Simulation summary

r2SCAN predicts that hexagonal AlN2Zr4 (P63/mmc) has a ΔH_f of -1.26 eV/atom.
r2SCAN predicts that trigonal Co3Ge2Mn (P-3m1) has a ΔH_f of -0.17 eV/atom.
r2SCAN predicts that triclinic Nb2O11Sb4 (P-1) has a ΔH_f of -2.00 eV/atom.
r²SCAN+rVV10 predicts that NpI3 (Cmcm) has a ΔH_f of -1.43 eV/atom. Experimentally, it has a formation enthalpy of -120 kcal/mol (298 K).
r2SCAN predicts that rhombohedral In2Te4Y (R-3m) has a ΔH_f of -0.82 eV/atom.
r2SCAN predicts that orthorhombic Fe3Ga2Tc (Cmmm) has a ΔH_f of -0.03 eV/atom.
r²SCAN+rVV10 predicts that rhombohedral AsO3Sc (R3m) has a ΔH_f of -2.57 eV/atom.
r2SCAN gives Mg4Al3 (P6/mmm) a ΔH_f of 0.02 eV/atom.
r²SCAN+U gives hexagonal BLiMgO3 (P-6) a ΔH_f of -2.79 eV/atom.
r2SCAN predicts that cubic Al7Sr8 (P213) has a ΔH_f of -0.25 eV/atom.
r2SCAN gives orthorhombic Ge4Sc3 (Cmcm) a ΔH_f of -0.74 eV/atom.
PBEsol gives orthorhombic IrMoTi3 (Cmcm) a ΔH_f of -0.52 eV/atom.
r²SCAN+rVV10 gives tetragonal AlGaSb2 (I-42d) a ΔH_f of -0.22 eV/atom.
HSE06 gives Ra2WO5 (P1) a ΔH_f of -2.55 eV/atom.
r2SCAN predicts that Sr3WO6 (P21/c) has a ΔH_f of -3.00 eV/atom.
r2SCAN predicts that tetragonal CIn2Ir2Ni4 (P4/mmm) has a ΔH_f of -0.08 eV/atom.
r2SCAN predicts that tetragonal KNaO (P4/nmm) has a ΔH_f of -1.26 eV/atom.
HSEsol gives Cu16OsMo7O32 (P1) a ΔH_f of -1.20 eV/atom.
r2SCAN gives hexagonal Ge2Nb (P6222) a ΔH_f of -0.33 eV/atom. In experiments on it, the formation enthalpy is -20.8 kcal/mol (298 K).
r²SCAN+rVV10 predicts that rhombohedral Pb3S4Sb2Te2 (R-3m) has a ΔH_f of -0.45 eV/atom.
HSE06 gives orthorhombic Li2MoO4 (Fddd) (spin polarization neglected) a ΔH_f of -2.17 eV/atom. When Li2MoO4 (R-3) is measured, the formation enthalpy is -1520 kJ/mol (298.15 K, National Bureau of Standards evaluation of thermochemical measurements).
r2SCAN gives Zr2GeSi (P-6m2) (no spin) a ΔH_f of -0.44 eV/atom.
r2SCAN predicts that monoclinic Cs3InO3 (P21/c) has a ΔH_f of -1.53 eV/atom.
r2SCAN predicts that tetragonal La2Mn2O3Se2 (I4/mmm) has a ΔH_f of -2.54 eV/atom.
r2SCAN gives tetragonal BaClH (P4/nmm) a ΔH_f of -1.86 eV/atom.
PBEsol predicts that orthorhombic Rh2Sc7Te2 (Imm2) has a ΔH_f of -0.84 eV/atom.
r²SCAN+rVV10 gives tetragonal MgN5Zr4 (I4/m) a ΔH_f of -1.90 eV/atom.
PBEsol predicts that cubic Ba16O15S (Im-3m) has a ΔH_f of -2.54 eV/atom.
HSEsol gives monoclinic Ca15Sb16Sr8Zn (Cm) (spin polarization neglected) a ΔH_f of -1.14 eV/atom.
r2SCAN predicts that Sn5(AsO4)3F (P63/m) has a ΔH_f of -1.37 eV/atom.
r2SCAN gives triclinic AgAs24N8Sn15Zn16 (P1) a ΔH_f of -0.09 eV/atom.
r²SCAN+U predicts that triclinic Ca4O11Ti4 (P1) has a ΔH_f of -3.30 eV/atom.